[GGA-PBE] Si2WZr, (010)-oriented slab, around 10 Å in thickness, indices relative to the ordered structure's axes, outermost Zr exchanged for Hf: DOS near E_F (about ±0.2 eV) = 0.683 states/eV per atom
[HSE06@PBE] ordered MgSn0.5Si0.5N2 (I-4): computed E_g (direct) = 3.687 eV
[GGA-PBE] θ-Al2Cu (I4/mcm), Fe incorporated on the Cu sublattice, substituted fraction x = 1/8: DOS near E_F (about ±0.4 eV) = 0.396 states/eV per atom
[GGA-PBE] hexagonal close-packed Ti, (10-10) surface plane, slab thickness = 10.2 Å: surface energy γ = 2.05 J m-2 [experiment: Ti (P63/mmc): mean surface energy 1.7 J/m²]
[HSE06@PBE] phenacite-type Ge3N4, (0001) surface plane, slab thickness = 7.8 Å: ionisation energy = 6.80 eV
[LDA] CsGaS2-mC16 (C2/c), neutral Cs vacancy, 32-atom cell, from the pure elements (remark: doubtful: it includes the strain energy of another functional's geometry): E_f = 3.98 eV
[PBE0@PBE] AlGaO3 (R-3), (0001) surface plane, slab thickness = 8.8 Å: computed E_g (direct) = 6.279 eV [experiment: AlGaO3 (alloy, R-3c): band gap 6.45 eV (film, XPS energy-loss onset)]
[GGA-PBEsol] Cu3Ni (R-3m), (11-20) surface plane, slab thickness = 3.7 Å: DOS near E_F (about ±0.2 eV) = 0.604 states/eV per atom, electron spin polarization in an energy window around E_F = -36.03 %, maximum spin magnetic moment on a single atom = 0.531 μB
[HSE06@PBE] ordered LiTa0.5Nb0.5O3 (R-3), (11-20) surface plane, slab thickness = 10.3 Å: computed energy gap = 5.06 eV
[revTPSS] Bi2Sb2Se3Te3, neutral Te-on-Se antisite (next to 3 Bi and 3 Sb) in a sheet, 20-atom cell (remark: doubtful): ionisation energy = 5.74 eV
[SevenNet-0 (machine-learned potential)] gamma-AlLiO2: volume = 10.8 Å3/atom [experiment: volume 10.52 Å³/atom (diffraction)]
[HSE06] ordered W0.5Mo0.5SeTe (Pm), 2D sheet, 2-layer (remark: doubtful): ionisation energy = 5.24 eV
[GGA-PBEsol] TiMoN2 (P-6), Hf substituting for Ti (site 1 of 3), 16.7% Hf: unit cell dimension a = 5.089 Å, unit cell dimension c = 5.577 Å, mean distance between the dopant and its 6 nearest neighbours = 2.151 Å, per-atom volume change ΔV/V_0 = 2.009 %
[GGA-PBEsol] B11 TiAg (P4/nmm), (110) surface, 4.1 Å film: work function φ = 3.98 eV
[AM05] dhcp Co (P63/mmc), (0001) surface, 9.9 Å film: DOS near E_F (about ±0.2 eV) = 0.964 states/eV per atom, electron spin polarization in an energy window around E_F = -64.68 %, maximum spin magnetic moment on a single atom = 1.648 μB
[GGA-PBEsol] Si9C (Imm2), (100) surface, 7.3 Å film: nearest-neighbor distance averaged over all atoms = 2.138 Å, distance between the top and bottom atomic planes of the slab = 6.511 Å, min. internuclear distance = 1.810 Å